PBE run on CdMg₃O₆Zn₂ [P3m1], +1% uniaxial strain along [11-20] finished: volume = 13 Å³/atom
rev-vdW-DF2 run on MoSTe₃Ti [P3m1] finished: volume = 24 Å³/atom
r²SCAN+D4 run on Se [Pbam] finished: volume = 25 Å³/atom; vs experiment: Se (P21/c): volume = 29.81 Å³/atom (299 K, diffraction)
MACE-MPA-0 (machine-learned potential) run on CO2 [P3221] finished: volume = 7 Å³/atom; vs experiment: CO2 (Pa-3): volume = 14.82 Å³/atom (150 K, diffraction)